Calculated properties

| Compound | Space group | Case | Method | Remark | Result | experiment |
|---|---|---|---|---|---|---|
| LiZnInAsP | Pmm2 | - | DD-r2SCANH with spin-orbit coupling | - | calculated E_gap 1.24 eV | - |
| CuAuBe2 | Fm-3m | (110) surface | r2SCAN | - | WF 5.06 eV | - |
| Ca₃PbTe₄ | Pmmm | - | r2SCAN+rVV10 | - | G-modulus 26 GPa; Young's modulus E 65 GPa | - |
| AuSbS₂ | P3₁21 | - | r2SCAN | - | total magnetic moment per atom 0.00 μB/atom | - |
| (100)-oriented CsLuGeO₄ surface | Pna2₁ | - | r2SCAN | - | valence band maximum below the vacuum level 5.46 eV | - |
| RaMnO₃ | P6₃/mmc | temperature: 300 | r2SCAN | - | 4-phonon to total scattering rate ratio for heat-carrying modes (phonon BTE, r2SCAN, 300 K) 14.5 %; phonon mean free path at 50% cumulative lattice thermal conductivity at 300 K (BTE, r2SCAN) 42.9 nm | - |
| GdTa₃O₆ | P6₃22 | - | HSE06 | - | calculated smallest direct gap 2.36 eV; calculated fundamental gap including spin–orbit effects 1.96 eV | - |
| GdOBr (gadolinium oxybromide) | P4/nmm | - | r2SCAN+rVV10 | - | largest atomic magnetic moment 6.85 μ_B; Js 0.00 T; energetic preference for ferromagnetism over the lowest-lying alternative ordering -5 meV per magnetic atom | - |
| 3R-CuRhO₂ | - | - | r2SCAN | - | calculated E_gap 0.99 eV | optical gap = 1.9 eV (roughly, at an unstated temperature, by diffuse reflectance, on a powder) |
| Lu₄SnGe₂O₁₂ | Cm | - | HSE06 | - | formation energy -2.78 eV/atom | - |
| CsFeF₆ | R3̄ | - | r2SCAN+U | - | G-modulus 6 GPa; Young's modulus E 16 GPa | - |
| Li5Sc4NbRh4CdSn5 | I-4 | - | r2SCANh | without LO-TO splitting | maximum zone-center phonon frequency (no LO-TO splitting) 404 cm-1 | - |
| (310)-oriented ZnSc₈Hf₄Zr₂N₁₅ surface | I4/m | - | r2SCAN | - | WF 2.09 eV | - |
| BiNbO₄ (bismuth niobate) | P2/c | (110) facet | r2SCAN | - | surface energy 0.56 J/m² | - |
| Ba13GeO14 | P21/m | gap: HSE06, wavelength: 589, thickness: 500 | r2SCAN with independent particles and HSE06's gap, at long wavelengths | - | independent-particle refractive index in the long-wavelength limit 1.98; IPA birefringence Δn(0) in the static limit 0.133 | - |
| ScBO₃ (scandium borate) | R3̄c | temperature: 300 | Boltzmann equation in PET-MAD, on a structure that the potential relaxed and DFT didn't | - | average κL at 300 K (MLIP, BTE) 16.38 W/(m K); lattice thermal conductivity along the most conductive direction at 300 K from the Boltzmann transport equation with a machine-learned potential 17.00 W/(m K); phonon thermal conductivity κph in the direction where it is lowest, from the Boltzmann equation with an ML potential at 300 K 16.08 W/(m K); lattice thermal conductivity anisotropy ratio κ_max/κ_min at 300 K (BTE, machine-learned potential) 1.06; Tr(κL)/3 of the isotope-pure crystal at 300 K from the phonon Boltzmann equation with an ML interatomic potential 16.53 W/(m K); mean relative phonon linewidth at 300 K (BTE, machine-learning potential) 1.24 % | - |